r²SCAN gives the (100) ordered LaNiGa1.5Al0.5 surface (Cmmm, No. 65) (film thickness 8.5 Å) a work function of 3.82 eV.
PBE predicts that Zn substituting for Cu (site 4 of 4) in CuI (R3m) (6.25% Zn) (remark: doubtful: the moment doesn't fit the electron count, so bands are partly filled on this k-mesh) has a net spin magnetization integrated over the cell of 0.556 μ_B and a largest local spin magnetic moment μ_spin of 0.335 μ_B.
SevenNet-0 (machine-learned potential) predicts that InAlO3 (Cm, No. 8) has a ΔEf of -2.18 eV atom⁻¹.
PBEsol gives distrontium germanide (Pnma, No. 62) a mean atomic volume of 32.6 A^3/atom. Experimentally, it has a volume of 33.67 Å³/atom (diffraction).
r²SCAN predicts that the (0001) surface of Fe2PtNi9 (P-3m1) (18.6 Å film) has a work function of 5.13 eV.
PBE gives Mg6AlSn (P-6m2) (remark: doubtful) a formation energy referenced to the P63/mmc phases of Mg3Sn and Mg3Al of 1.801 meV/atom.
LDA predicts that the (11-20) ZrMoN2 surface (P-6m2, No. 187) (film thickness 7.3 Å) (remark: doubtful: it includes the strain energy of another functional's geometry) has a γ_surf of 2.52 J/m2.
LDA gives a neutral vacancy on the S sublattice in Sn3SSe5 (P3m1, No. 156) (36-atom supercell, elemental reference states) a ΔEf of 1.46 eV.
HSE06 predicts that a sheet of MoWS4 (C2/m) (2 layers) has an E_vac − E_CBM of 3.98 eV.
r²SCAN predicts that a N dopant on an O site (site 6 of 9) in rhombohedral alite (C3S) (sublattice concentration 1/15) has a net spin magnetization integrated over the cell of 1 μ_B and a largest local spin magnetic moment μ_spin of 0.515 μ_B.
r²SCAN predicts that a neutral vacancy on the N sublattice (next to 1 Nb, 4 Ta and 1 Ti) in TiTa2Nb2N5 (I4/mmm, No. 139) (50-atom host supercell) has a mean density of states in a window of roughly ±0.4 eV centred on EF of 0.380 states/eV per atom.
HSEsol gives the (100) surface of TiSiO4 (Cmmm) (9.4 Å film) an E_vac − E_CBM of 6.59 eV.